DFT results

With DFT (LDA), we obtain for In3ScO6 (R32) a mean electron effective mass of 0.25 m_e.
With PET-OMat-S (machine-learned potential), we obtain for Al3Ga3La2Pd4 (P6/mmm, No. 191) (-1% (10-10) biaxial strain) an energy relative to the unstrained cell of 2.240 meV/atom and a mean in-plane stress, positive in tension of -1.914 GPa.
With PBE+D3(BJ), we obtain for MgI2 (R-3m) (-0.8% biaxial strain in the (0001) plane) a lowest optical phonon at the zone centre (negative if imaginary) of 65.30 cm⁻¹.
Calculations on LaFeSi (P4/nmm) with SevenNet-0 (machine-learned potential) yield a lowest optical phonon at the zone centre (negative if imaginary) of 71.58 cm⁻¹.
Calculations on C5W3Zr3 (Cm, No. 8) with MACE-MPA-0 (machine-learned potential) yield a bulk modulus of 246 GPa.
With DFT-PBEsol, we obtain for Fe3Cu3Se4 (Cm) a density of states within about 0.2 eV of the Fermi level of 0.678 states/eV per atom, a spin polarisation near the Fermi level of -34.21 % and a largest spin moment on one atom of 2.180 μB.
With rSCAN, we obtain for CGePb2 (R3m, No. 160) (remark: doubtful: it includes the strain energy of another functional's geometry) a formation energy of 0.99 eV/atom.
With DFT-PBEsol, we obtain for a sheet of WTe2 (-1.6% uniaxial strain in its plane, at right angles to a shortest lattice vector) an energy relative to the unstrained cell of 2.977 meV/atom and a uniaxial stress, positive in tension of -1.633 N/m.
Calculations on AlInN4ScY (Cm, No. 8) (uniaxial strain ∥ [001]: +2.4%) with rSCAN (remark: doubtful) yield a hole mass (harmonic mean over directions) of 0.573 m_e.
Calculations on ordered Ge0.5Si0.5O2 (Cmmm, No. 65) with DFT-PBEsol yield a volume of 8.7 Å³/atom.
Calculations on Li8HfO6 (R-3) with DFT-PBEsol yield a volume of 8.7 Å³/atom.
Calculations on CHf (P6_3/mmc, No. 194) (fixed HfN cell) with DFT-PBE yield a calculated band gap of 0.00 eV.
With SevenNet-l3i5 (machine-learned potential), we obtain for C2CrTi (R-3m, No. 166) a formation energy of -0.41 eV/atom.
Calculations on C2SiZr (P6_3mc, No. 186) with DFT-PBEsol yield a lattice constant a of 3.286 Å, a lattice constant c of 11.24 Å, a density of 4.531 g/cm³ and a mean distance to the nearest neighbour of 1.971 Å.
Calculations on Sb2SrZn2 (P-3m1, No. 164) with PET-MAD-S 1.6 (machine-learned potential) yield a volume of 27.2 Å³/atom. As measured, Sb2SrZn2 (P-3m1) has a volume of 27.06 Å³/atom (diffraction).
Calculations on ZnCdSn4O6 (Cm) with DFT-PBE yield a formation energy of -1.20 eV/atom.
Calculations on ordered Cd0.4Zn0.6S (R3m, No. 160) (+2.4% (0001) biaxial strain) with DFT-PBEsol yield a strain normal to the (0001) plane of -1.730 %.
With SCAN, we obtain for a two-dimensional (2D) nanosheet of ordered In0.5Ga0.5Se (uniaxial strain of +1.6% in the sheet plane, transverse to the shortest primitive vector) (remark: doubtful) an ionization energy of 6.05 eV.
With DFT-PBEsol, we obtain for Li2NbO6Ta (R-3, No. 148) (+1.6% (0001) biaxial strain) an energy relative to the unstrained cell of 3.587 meV/atom and a mean in-plane stress, positive in tension of 3.757 GPa.
Calculations on AgNiO4Ti (Imma, No. 74) with PBE+U yield a calculated gap between filled and empty bands at the mesh's k-points, which can be wider than the band gap (0 if under 0.1 eV) of 0.00 eV.
With DFT-PBEsol, we obtain for NbO8TiV2 (Cmm2, No. 35) (uniaxial strain ∥ [001]: -3%) a volume of 10.3 Å³/atom.
With DFT-PBEsol, we obtain for a two-dimensional (2D) nanosheet of Br6FeRu (strained -0.8% along both in-plane axes) (remark: doubtful) a density of states within about 0.2 eV of the Fermi level of 1.225 states/eV per atom, a spin polarisation near the Fermi level of 21.33 %, a largest spin moment on one atom of 3.559 μB, an energy relative to the unstrained cell of 0.725 meV/atom and a mean in-plane stress, positive in tension of -0.214 N/m.
Calculations on N3TiVZr (P3m1, No. 156) (uniaxial strain ∥ [1-100]: +0.8%) with DFT-PBE yield a density of states within about 0.2 eV of the Fermi level of 0.526 states/eV per atom.
Calculations on O3SnZn (C2/m, No. 12) (uniaxial strain ∥ [001]: +3%) with HSE06@PBE yield a calculated smallest direct gap of 2.405 eV. When unstrained O3SnZn (R-3) is measured, the band gap is 3.7 eV (powder, optical absorption).
Calculations on a sheet of SnSeS (+1.5% biaxial strain in its plane) with DFT (LDA) yield a mean distance to the nearest neighbour of 2.614 Å, a height between the outermost atoms of 3.176 Å, a shortest distance from Se to its first shell of neighbours of 2.684 Å and a longest distance from Se to its first shell of neighbours of 2.687 Å.
With RPBE, we obtain for HfO4V (Pc, No. 7) (in the ferromagnetic phase) a net magnetic moment of 0.17 μB/atom.
With DFT-PBE, we obtain for ordered Sn0.25Ge0.125Si0.625 (Cmm2, No. 35) a volume of 24.3 Å³/atom.
With MS2, we obtain for VFeB (P-62m) (remark: doubtful: it includes the strain energy of another functional's geometry) a formation energy of -0.54 eV/atom.
With DFT-PBE, we obtain for NiRuSi2 (P4/mmm, No. 123) (external pressure of 1.5 GPa) a density of states within about 0.2 eV of the Fermi level of 0.363 states/eV per atom and a mean Fermi velocity of 4.626 10⁵ m/s.
Calculations on CdCoO2 (P-4m2, No. 115) (uniaxial strain ∥ [110]: -0.5%) with DFT-PBEsol (remark: doubtful) yield a density of states within about 0.4 eV of the Fermi level of 0.499 states/eV per atom.
With LAK, we obtain for HfWO4 (Pmmm) a density of states within about 0.4 eV of the Fermi level of 0.470 states/eV per atom.
With DFT-PBEsol, we obtain for ordered Mg0.5Cd0.5S (R3m, No. 160) a lattice constant a of 4.065 Å, a lattice constant c of 19.82 Å, a density of 3.527 g/cm³, a mean distance to the nearest neighbour of 2.465 Å, a shortest distance from Cd to its first shell of neighbours of 2.514 Å and a longest distance from Cd to its first shell of neighbours of 2.524 Å.